Simulation summary

| Compound | Space group | Case | Functional | Remark | Result | lab value |
|---|---|---|---|---|---|---|
| ordered ZnS$_{0.5}$Se$_{0.5}$ | P-4m2, #115 | - | PET-MAD-S 1.6 (machine-learned potential) | without LO-TO splitting | highest-frequency Γ mode without LO–TO splitting 284 cm⁻¹ | - |
| MnP-type PtGe | Pnma | - | DFT-PBE | - | lattice parameter along the a axis 5.823 Å; b-axis length 3.743 Å; c-axis lattice parameter 6.181 Å; theoretical density 13.20 g/cm^3; average distance from each atom to its closest neighbor 2.510 Å; minimum first-shell distance around Pt 2.510 Å | a = 5.75, b = 3.72, c = 6.11 Å (powder, X-ray diffraction, on the paper's own axes) |
| ordered Sn$_{1.25}$Ge$_{0.75}$C | P3m1, #156 | - | MACE-MPA-0 (machine-learned potential) | without LO-TO splitting | highest-frequency Γ mode without LO–TO splitting 924 cm⁻¹ | - |
| SnO | Pmn21 | - | SevenNet-l3i5 (machine-learned potential) | doubtful: it includes the strain energy of another functional's geometry | ΔE$_f$ -1.18 eV/atom | SnO (P4/nmm): formation enthalpy = -68.4 kcal/mol (single crystal, 298 K) |
| ordered Ta$_{0.5}$Nb$_{0.5}$N | P-6m2, #187 | - | DFT-PBEsol | - | θ$_D$ from the mean sound velocity 642.8 K | - |
| WVO4 | Cmmm | +2.4% uniaxial strain along [100] | DFT-PBE | - | longest V bond length in the first coordination shell 2.016 Å; mean strain normal to the load axis -0.446 % | - |
| BeZnO2 | P3m1 | -1.5% uniaxial strain along [1-100], other dimensions held | DFT-PBE | - | average distance from each atom to its closest neighbor 1.722 Å; minimum first-shell distance around Zn 1.939 Å; longest Zn bond length in the first coordination shell 1.963 Å | - |
| Hg$_3$S$_2$Se | P3m1, #156 | - | DFT-PBEsol | doubtful | G$_H$ 14.12 GPa; VRH Young's modulus 39.12 GPa; elastic stiffness coefficient c$_{11}$ 80.58 GPa; elastic stiffness coefficient c$_{12}$ 47.97 GPa; elastic stiffness coefficient c$_{13}$ 41.01 GPa; elastic stiffness coefficient c$_{33}$ 89.39 GPa | - |